Calculated properties

* RbTaF₆ (Fm3̄m), +1% strain applied along the [001] axis: r2SCAN+D3(BJ)-ATM average volume per atom 26 Å^3/atom
* CaPdF₆ (Fm3̄m): HSE12s lowest optical phonon frequency at Γ (imaginary shown as negative) -38.15 1/cm
* ordered GaAs₀.₂Sb₀.₈ (Cm), in the In₅AsSb₄ lattice: r2SCAN lowest optical phonon frequency at Γ (imaginary shown as negative) 55.49 1/cm
* BaAg2AuZn (I4mm): PET-MAD-S 1.6 (machine-learned potential) bulk modulus B0 56 GPa
* RbTaOI₄ (C2): rVV10 hole effective mass mh* harmonically averaged over directions 0.803 m0, G_VRH 12.40 GPa, Young's modulus E in the Hill approximation 30.65 GPa, highest Γ-point phonon frequency of the simulation cell 449.1 1/cm, isotropic Poisson ratio (VRH) 0.236
* ordered MgSe₀.₄Te₀.₆ (I4̄m2): PBEsol+D3(BJ) computed energy gap 2.3 eV
* alpha-PbO2 (Pbcn), +1% uniaxial strain along [100]: PET-OMAD-S+D3(BJ) (machine-learned potential) average volume per atom 13 Å^3/atom; vs experiment: unstrained PbO2 (Pbcn): volume = 13.49 Å³/atom (diffraction)
* Ga2Te4S (C2/m): r2SCAN+D3(BJ) ΔEf -0.2 eV/atom
* Nb₂CrMn (Fm3̄m), +1% strain applied along the [001] axis: PBEsol lowest optical phonon frequency at Γ (imaginary shown as negative) 228.9 1/cm
* SrLaAsS (R3m), sheared by +5.4% between the [112̄0] and [0001] axes: PBEsol lowest optical phonon frequency at Γ (imaginary shown as negative) 89.68 1/cm
* ScVO₄ (Cmcm): r2SCAN ΔEf -3.1 eV/atom
* Ta₂NbAu (P4/mmm): PET-MAD-S 1.6 (machine-learned potential) ΔEf -0.1 eV/atom
* Ruddlesden-Popper Ba₂SnO₄, -1% strain applied along the [001] axis: PET-OMAD-S (machine-learned potential) average volume per atom 16 Å^3/atom; vs experiment: unstrained Ba2SnO4 (I4/mmm): volume = 16.17 Å³/atom (diffraction)
* SnGe₅ (Imm2), (010) biaxial strain, ε = +3%: GFN1-xTB (tight binding) average volume per atom 26 Å^3/atom
* Hf₃Pt₂SSe₉ (P3m1): r2SCAN+rVV10 (remark: without LO-TO splitting) highest-frequency Γ mode without LO–TO splitting 306 1/cm
* Ag₃Ga (Pm3̄m): LDA (VWN) computed energy gap 0.0 eV
* ScRhCu4 (F-43m), on the lattice of TiRhCu4: PBEsol room-temperature resistivity 22 uOhm cm
* BaLaAuO₄ (I4mm), in the BaLaCuO₄ lattice: OFR2 D(E) averaged from about 0.2 eV below to about 0.2 eV above EF 0.310 states/eV per atom
* InGa₂AlN₂As₂ (Pm), under 4 GPa: r2SCAN average volume per atom 17 Å^3/atom
* Ta₄AuC₂P (P6̄m2): LDA D(E) averaged from about 0.2 eV below to about 0.2 eV above EF 0.377 states/eV per atom
* CdAl₂SeTe₃ (P1), +1.5% strain applied along the [010] axis: HSE06 computed energy gap 2.5 eV
* ordered InAs₀.₈Sb₀.₂ (R3m), +1.5% strain applied along the [112̄0] axis: PBEsol (remark: without LO-TO splitting) highest-frequency Γ mode without LO–TO splitting 214 1/cm
* MgAl5 (P-6m2): PBEsol phonon-limited basal-plane resistivity at 300 K 5.042 uOhm cm, phonon-induced electrical resistivity in the c direction at 300 K 4.916 uOhm cm, λ 0.475, electron mean free path (EMFP) at 300 K 14.54 nm
* CoB₂O₄ (C2/c): HSE06 (remark: not the ground state; doubtful: the run may have ended in a false, metastable or unconverged electronic or spin state; without LO-TO splitting) highest-frequency Γ mode without LO–TO splitting 1132 1/cm
* C15 TiCo₂, sheared by +3.6% between the [001] and [110] axes: PBEsol lowest optical phonon frequency at Γ (imaginary shown as negative) -49.16 1/cm
* Fe₃CoNi₂ (P4/mmm): MGGAC net spin moment 1.9 Bohr magnetons per atom
* TaPt₂ (Immm), sheared by +3.6% between the [100] and [010] axes: r2SCAN average distance from each atom to its closest neighbor 2.755 Å, minimum first-shell distance around Pt 2.755 Å, maximum first-shell bond length around platinum 2.873 Å
* SrPbSn2O6 (R3): r2SCAN+rVV10 computed energy gap 2.9 eV
* Ge3TaC (Pm-3m): HISS average volume per atom 15 Å^3/atom
* Sn4Pb2SiC (I-4): SevenNet-l3i5 (machine-learned potential) Debye temperature (elastic) 116.8 K
* Be₂CdZn₂Se₅ (R3m): HSE06 CBM effective mass 0.17 m0
* AlSnO₃ (P3̄1m): MS-PBEl CBM effective mass 0.32 m0